Simulation summary

A neutral Bi vacancy in BiCrO3 (R32) (30-atom cell) was studied in HSE06, where its calculated widest DOS gap near the Fermi level E_F equals 1.221 eV, its calculated energy gap between occupied and unoccupied states equals 0.188 eV, its total spin moment per cell equals 15 μ_B and its largest on-site spin moment equals 2.973 μ_B. Experimentally, undoped BiCrO3 (C2/c) has a band gap of 2.7 eV (approximate value).

ordered Ga0.25In0.75N (#215) was studied in HSEsol, where its calculated widest DOS gap near the Fermi level E_F equals 0.762 eV and its calculated energy gap between occupied and unoccupied states equals 0.762 eV.

Within vdW-DF, tantalum incorporated on the molybdenum sublattice (Ta_Mo) (site 3 of 4) in ordered MoS1.25Se0.75 (#156) (sublattice concentration 1/12) is found to have a calculated widest DOS gap near the Fermi level E_F of 0.241 eV and a calculated energy gap between occupied and unoccupied states of 0.000 eV.

Within PBE, neutral molybdenum on the tellurium site (Mo_Te) (site 3 of 4) in ordered W0.25Mo0.75Te2 (#25) (24 atoms per supercell) is found to have a calculated widest DOS gap near the Fermi level E_F of 0.299 eV and a calculated energy gap between occupied and unoccupied states of 0.000 eV.

Nitrogen incorporated on the sulfur sublattice (N_S) (site 4 of 4) in 8H-ZnS (#186) (doped with 12.5% nitrogen) was studied in PBEsol, where its calculated widest DOS gap near the Fermi level E_F equals 1.002 eV and its calculated energy gap between occupied and unoccupied states equals 0.000 eV. In experiments on undoped ZnS (8H, P63mc), the band gap is 3.83 eV.

A neutral Cs interstitial in CsInMoWO8 (P3m1) (36-atom cell) was studied in PBE0, where its calculated widest DOS gap near the Fermi level E_F equals 4.568 eV, its calculated energy gap between occupied and unoccupied states equals 1.491 eV, its total spin moment per cell equals 1 μ_B and its largest on-site spin moment equals 0.154 μ_B.

ordered Cd0.25Zn0.75S (#156) was studied in PBE, where its calculated widest DOS gap near the Fermi level E_F equals 1.495 eV and its calculated energy gap between occupied and unoccupied states equals 1.495 eV. As measured, Cd0.25Zn0.75S (alloy, P63mc) has a band gap of 3.2 eV (film, optical absorption).

Nitrogen incorporated on the oxygen sublattice (N_O) (next to 2 Al and 1 Si) in Ga2Al2SiO8 (#8) (doped with 6.25% nitrogen) was studied in HSE06@PBE, where its calculated widest DOS gap near the Fermi level E_F equals 3.094 eV, its calculated energy gap between occupied and unoccupied states equals 3.094 eV, its total spin moment per cell equals 1 μ_B and its largest on-site spin moment equals 0.280 μ_B.

Within HSE06, hafnium incorporated on the tin sublattice (Hf_Sn) in a sheet of TiSn2S6 (sublattice concentration 1/6) (remark: doubtful: the step to a band edge, which was taken from another method's bands, may not hold here) is found to have a calculated widest DOS gap near the Fermi level E_F of 1.613 eV and a calculated energy gap between occupied and unoccupied states of 1.613 eV.

Within HSE06@PBE, the neutral oxygen vacancy (V_O) (next to 2 Ge and 1 Sn) in ordered Sn0.5Ge0.5O2 (#65) (24 atoms per supercell) is found to have a calculated widest DOS gap near the Fermi level E_F of 2.358 eV and a calculated energy gap between occupied and unoccupied states of 2.358 eV.

ordered InSe0.75S0.25 (#156) was studied in PBEsol0, where its calculated widest DOS gap near the Fermi level E_F equals 1.708 eV and its calculated energy gap between occupied and unoccupied states equals 1.708 eV.

SnSi4C5 (I-4m2) was studied in HSEsol, where its calculated widest DOS gap near the Fermi level E_F equals 1.871 eV and its calculated energy gap between occupied and unoccupied states equals 1.871 eV.

S substituting for Cl in rock-salt AgCl (Fm-3m) (25% S) was studied in PBEsol, where its calculated widest DOS gap near the Fermi level E_F equals 0.229 eV and its calculated energy gap between occupied and unoccupied states equals 0.000 eV. In the lab, undoped AgCl (Fm-3m) shows a band gap of 3.25 eV.

Within r²SCAN+D3(BJ), β-Si3N4 is found to have a calculated widest DOS gap near the Fermi level E_F of 4.864 eV and a calculated energy gap between occupied and unoccupied states of 4.864 eV. As measured, Si3N4 (amorphous) has a band gap of 5.0 eV (approximate value).

Within optB86b-vdW, the neutral molybdenum vacancy (V_Mo) in ordered W0.5Mo0.5Se2 (#187) (biaxially strained by -1.2% in the (0001) plane, cell of 24 atoms) is found to have a calculated widest DOS gap near the Fermi level E_F of 0.265 eV and a calculated energy gap between occupied and unoccupied states of 0.000 eV. Measurements on W0.5Mo0.5Se2 (monolayer, P63/mmc) find an optical gap of 1.57 eV (monolayer, 300 K, photoluminescence).

Cd2TiSnO6 (#146) was studied in LDA, where its calculated widest DOS gap near the Fermi level E_F equals 2.100 eV and its calculated energy gap between occupied and unoccupied states equals 2.100 eV.

ordered Zr0.5Ti0.5O2 (#51) was studied in HSE03, where its calculated widest DOS gap near the Fermi level E_F equals 3.292 eV and its calculated energy gap between occupied and unoccupied states equals 3.292 eV. In experiments on Zr0.5Ti0.5O2 (alloy, Pbcn), the band gap is 3.65 eV (diffuse reflectance at room temperature).

Within PBE0@PBE, ordered ZrS1.5Se0.5 (#164) is found to have a calculated widest DOS gap near the Fermi level E_F of 1.928 eV and a calculated energy gap between occupied and unoccupied states of 1.928 eV.

Within PBE+D3(BJ), ordered Ga0.8Al0.2P (#160) is found to have a calculated widest DOS gap near the Fermi level E_F of 1.541 eV and a calculated energy gap between occupied and unoccupied states of 1.541 eV.

Y2ZnSe4 (Fd-3m) was studied in r2SCAN, where its calculated widest DOS gap near the Fermi level E_F equals 0.624 eV and its calculated energy gap between occupied and unoccupied states equals 0.624 eV.

Within HSEsol, La2TiBiO6 (R3) is found to have a calculated widest DOS gap near the Fermi level E_F of 1.663 eV, a calculated energy gap between occupied and unoccupied states of 1.480 eV and a largest on-site spin moment of 0.117 μ_B.

K3Ta2NbO9 (#123) was studied in PBE, where its calculated widest DOS gap near the Fermi level E_F equals 1.427 eV and its calculated energy gap between occupied and unoccupied states equals 1.427 eV.

Within HSEsol, SnSSe (#160) is found to have a calculated widest DOS gap near the Fermi level E_F of 1.128 eV and a calculated energy gap between occupied and unoccupied states of 1.128 eV. Experimentally, SnSSe (alloy, P-3m1) has a band gap of 1.59 eV (nanostructure, diffuse reflectance).

Within LDA, sulfur incorporated on the iodine sublattice (S_I) in CsKHI (#99) (sublattice concentration 1/8) is found to have a calculated widest DOS gap near the Fermi level E_F of 2.876 eV and a calculated energy gap between occupied and unoccupied states of 0.000 eV.